Computed values

formula	symmetry	system	theory	remark	intrinsic resistivity at 300 K [micro-ohm cm]	lab value
C15 YIr2	-	-	DFT-r2SCAN	-	74.3	-
B2 CaCd	Pm-3m	-	DFT-r2SCAN	-	10.8	-
tetragonal SnP	-	-	DFT-PBEsol	-	7.7	-
tetragonal Al2 Cu1 Ir1	P4/mmm	on the lattice of NiCuAl2	DFT-PBEsol	-	7.9	-
purple gold (AuAl2)	-	at 5 GPa	DFT-r2SCAN	-	5.6	AuAl2 (Fm-3m) at ambient pressure: resistivity = 8 μΩ cm (295 K, quoted from Jan et al.)
tetragonal Al1 Nb1 Ru2	P4/mmm	-	DFT-r2SCAN	-	13.8	-
tetragonal C1 N1 Ti2	P4/mmm	1 + 1 superlattice	DFT-r2SCAN	-	15.6	-
NaCl-type LaS	-	-2.4% biaxial strain in the (001) plane	DFT-PBEsol	doubtful	12.8	unstrained LaS (cubic, Fm-3m): resistivity = 25 μΩ cm
rutile-type OsO2	-	+3% biaxial strain in the (001) plane, other dimensions held	DFT-PBEsol	doubtful	58.7	unstrained OsO2 (P42/mnm): resistivity = 60 μΩ cm (300 K)
hexagonal N3 Ta2 V1	P-62m	-	DFT-PBEsol	-	20.9	-
tetragonal La1 Ru1 Si3	I4mm	-	DFT-PBEsol	-	23.1	-
B2 YAu	Pm-3m	-	DFT-r2SCAN	-	26.1	-
trigonal C1 Hf1 Mo1	P3m1	-	DFT-r2SCAN	doubtful	134.4	-
rhombohedral Al2 Ti3 W3	R32	-	DFT-PBEsol	doubtful	165.5	-
γ-TiAl	P4/mmm	at 20 GPa	DFT-PBEsol	-	15.9	TiAl (phase not stated) at ambient pressure: resistivity = 48.5 μΩ cm (fused sample)
cubic Al1 Li2 Ti1	Fm-3m	-	DFT-PBEsol	-	47.7	-